We ran LDA on the (11-20) facet of rhombohedral Y4AgHg2In intermetallic (R-3m) (7.8 Å film) (remark: doubtful: it includes the strain energy of another functional's geometry) and found that its surface energy γ is 1.31 J/m². When Ga2AlP3 (P3m1) is calculated with HSE06@PBE, the computed E_g^dir is 2.832 eV. We ran PBEsol on the fcc cobalt(001) surface (8.7 Å film) and found that its total magnetic moment per atom is 1.71 μ_B/atom. We ran PBE on a (100) thin film of ScAg2 intermetallic (about 7 Å thick, with Hg for the outermost Ag) and found that its electron work function is 3.95 eV. We ran r²SCAN on the (10-11) surface of ilmenite-type NaNbO3 (R-3) (17.9 Å film) (remark: doubtful: it includes the strain energy of another functional's geometry) and found that its surface energy γ is 0.73 J/m². We ran PBEsol on the hexagonal close-packed zirconium(11-20) surface (4.8 Å film) and found that its surface energy γ is 1.82 J/m². In the lab, Zr (α (hcp), P63/mmc) shows a mean surface energy of 1.9 J/m². We ran rev-vdW-DF2 on monoclinic lead tin oxide PbSn2O3 (P21/m) and found that its a-axis length is 6.238 Å, its b-axis length is 3.995 Å, its lattice parameter c is 9.097 Å, its density is 7.240 g/cm3, its mean NN distance is 2.198 Å and its ∠(a, c) of the conventional cell is 94.63 °. When the rhombohedral ordered Si0.5Ge0.5(11-20) surface (R-3m) (7.9 Å film, hydrogen-capped) is calculated with PBE, the γ (relative to bulk and molecular H2) is 0.236 J/m². We ran PET-OMat-S (machine-learned potential) on ZrTe2 (P-3m1) (remark: doubtful: it includes the strain energy of another functional's geometry) and found that its E_f is -0.87 eV atom⁻¹. In experiments on it, the formation enthalpy is -294.1 kJ/mol, or -1.016 eV/atom (powder, 298.15 K, fluorine combustion calorimetry). When monoclinic Cd6Te3S2Se (Cm) is calculated with vdW-DF, the electron band mass is 0.06 m_e. We ran LDA on orthorhombic zinc cadmium sulfide ZnCd2S3 (Cmc21) and found that its formation energy referenced to the P63mc phases of ZnS and CdS is 4.435 meV/atom. We ran r²SCAN on the monoclinic ruthenium nickel germanide RuNiGe2(001) surface (P21) (9.5 Å film) and found that its electron work function is 4.55 eV. We ran PBE on InGaAl2O6 (R3) and found that its computed largest E_g near the Fermi energy is 3.229 eV and its computed energy gap between occupied and unoccupied states is 3.229 eV. When a neutral vacancy on the Sr sublattice in cubic strontium pyrotantalate (Fd-3m) (44-atom cell, from the pure elements) is calculated with SCAN (remark: doubtful: it includes the strain energy of another functional's geometry), the formation enthalpy is 8.91 eV. We ran PBE on cubic TiNbCo4 intermetallic (F-43m) and found that its D(E) averaged from about 0.4 eV below to about 0.4 eV above E_F is 1.524 states/eV per atom, its near-E_F spin polarization is -11.08 % and its maximum site-projected spin moment is 0.426 Bohr magnetons. We ran PBE on the tetragonal lithium gold nickel oxide Li2AuNiO4(100) surface (I-4m2) (6.5 Å film) and found that its D(E) averaged from about 0.2 eV below to about 0.2 eV above E_F is 0.331 states/eV per atom. When the monoclinic ordered Ga0.4Al0.6Sb(11-20) surface (Cm) (8.7 Å film) is calculated with MS2, the IP is 4.95 eV. When the (110) surface of CoTi (Pm-3m) (16.6 Å film) is calculated with PET-OMat-S (machine-learned potential), the surface energy γ is 1.71 J/m². When the α-titanium(0001) surface (P63/mmc) (13.9 Å film) is calculated with PBE, the surface energy γ is 1.97 J/m². Experimentally, Ti (P63/mmc) has a mean surface energy of 1.7 J/m². We ran r²SCAN on PdPtAs4 (P-1) and found that its E_f is -0.39 eV atom⁻¹. When the trigonal magnesium zinc oxide MgZn2O3(11-20) surface (P3m1) (4.9 Å film) is calculated with r²SCAN+D3(BJ)-ATM, the surface energy γ is 1.43 J/m². We ran HSE06 on a nanosheet of trigonal Zn2PBr (P3m1) (2 layers) and found that its computed band gap is 0.90 eV. When a (001) thin film of AuSn4 intermetallic (about 10 Å thick, with Pb for the outermost Sn) is calculated with revPBE, the electron work function is 3.78 eV. When a neutral vacancy on the Zn sublattice (site 1 of 3) in rhombohedral Zn3GeO4 (R3m) (32-atom cell) is calculated with rev-vdW-DF2 (remark: doubtful: the cells may differ in a second way, such as a distortion that only some of them made, so their differences needn't come from the stated change), the maximum host-atom displacement is 1.809 Å. We ran PBE on a neutral Al antisite on the P site (next to 1 Al and 3 In) in trigonal In2AlP2As (P3m1) (24-atom cell) and found that its average outward breathing displacement of the defect's nearest neighbours is 0.104 Å and its maximum host-atom displacement is 0.205 Å. We ran PBE on orthorhombic La2Pd4As3P (Amm2) (remark: doubtful: it includes the strain energy of another functional's geometry) and found that its formation energy referenced to the I4/mmm phases of LaPd2As2 and LaPd2P2 is -1.267 meV/atom. When Pb substituting for Al in Al (Fm-3m) (6.25% Pb) is calculated with PBE, the D(E) averaged from about 0.4 eV below to about 0.4 eV above E_F is 0.404 states/eV per atom. When the monoclinic Ga3AlAs2P2(010) surface (Cm) (9.8 Å film) is calculated with PBE, the E_vac − E_CBM is 4.30 eV. When the (110) surface of orthorhombic tridymite (SiO2) (C2221) (4.4 Å film) is calculated with PBEsol+D3(BJ), the E_vac − E_CBM is 2.83 eV. Experimentally, SiO2 (amorphous) has an electron affinity of 0.9 eV (300 K, approximate). We ran rSCAN on the tetragonal RbNaHI(110) surface (P4mm) (12.3 Å film) and found that its computed band gap is 3.54 eV. When In replacing Sn in trigonal zirconium tin selenide ZrSnSe4 (P-3m1) (1 in 4) is calculated with r²SCAN+D3(BJ) (remark: doubtful: the moment doesn't fit the electron count, so bands are partly filled on this k-mesh), the total spin magnetic moment of the cell is 0.846 Bohr magnetons and the maximum site-projected spin moment is 0.095 Bohr magnetons. When the orthorhombic magnesium mercury zinc telluride MgHgZnTe3(100) surface (Imm2) (6.7 Å film) is calculated with PBEsol, the IP is 5.15 eV.